Simulation summary

monoclinic La6 P1 Sb1 Se4 (space group C2/m), in the unit cell of La₆AsPSe₄ by DFT (r2SCAN) (remark: without LO-TO splitting) -> top optical phonon 247 cm-1
Ca2InSbO6 (space group C2/m), +1.6% biaxial strain in the (100) plane by DFT (r2SCAN) (remark: without LO-TO splitting) -> top optical phonon 721 cm-1
monoclinic Na2 O4 Sb1 Y1 (space group P2/m) by hybrid DFT (HSE06) (remark: without LO-TO splitting) -> top optical phonon 494 cm-1
RbH2I (space group Pmmn), on the lattice of CsH2I by r²SCAN+D3(BJ) (remark: without LO-TO splitting) -> top optical phonon 4339 cm-1
cubic Fe1 Te1 Ti1 (space group F4̄3m) by DFT (r2SCAN) (remark: without LO-TO splitting) -> top optical phonon 268 cm-1
N (space group P63/mmc), at 1.5 GPa by rev-vdW-DF2 (remark: without LO-TO splitting) -> top optical phonon 2344 cm-1; vs measured: N2 (Pa-3) at ambient pressure: highest zone-centre phonon = 2328 cm⁻¹ (Raman)
orthorhombic Ge1 Si2 Sn3 (space group Imm2) by hybrid DFT (HSE06) (remark: without LO-TO splitting) -> top optical phonon 360 cm-1
trigonal C6 Hf1 Ta5 (space group P3̄m1) by DFT (PBEsol) (remark: without LO-TO splitting) -> top optical phonon 686 cm-1
trigonal Ge5 Sn1 (space group P3m1) by DFT (PBEsol) (remark: without LO-TO splitting) -> top optical phonon 273 cm-1
monoclinic Cd1 O16 W4 Zn3 (space group P2), under biaxial strain of +1% in the (100) plane by DFT (PBEsol) (remark: without LO-TO splitting) -> top optical phonon 876 cm-1
orthorhombic As1 Nb1 S1 (space group Immm) by PET-MAD-S 1.6 (machine-learned potential) (remark: without LO-TO splitting) -> top optical phonon 317 cm-1
orthorhombic S1 Se1 Si1 (space group Ima2), under biaxial strain of +1% in the (010) plane by r²SCAN+D3(BJ) (remark: without LO-TO splitting) -> top optical phonon 583 cm-1
tetragonal Al2 In1 N4 Sc1 (space group P4̄m2), external pressure of 5 GPa by PET-OMat-S+D3(BJ) (machine-learned potential) (remark: without LO-TO splitting) -> top optical phonon 751 cm-1
Cs4SiCN4 (space group C2/m) by PET-MAD-S 1.6 (machine-learned potential) (remark: without LO-TO splitting) -> top optical phonon 1923 cm-1
germanium-I, external pressure of 3 GPa by DFT (r2SCAN) (remark: without LO-TO splitting) -> top optical phonon 308 cm-1; vs measured: Ge (diamond cubic, Fd-3m) at ambient pressure: highest zone-centre phonon = 300.5 cm⁻¹ (300 K, micro-Raman spectroscopy)
rhombohedral ordered Ge₀.₃₇₅Sn₀.₆₂₅ (space group R3m) by MACE-MPA-0 (machine-learned potential) (remark: without LO-TO splitting) -> top optical phonon 204 cm-1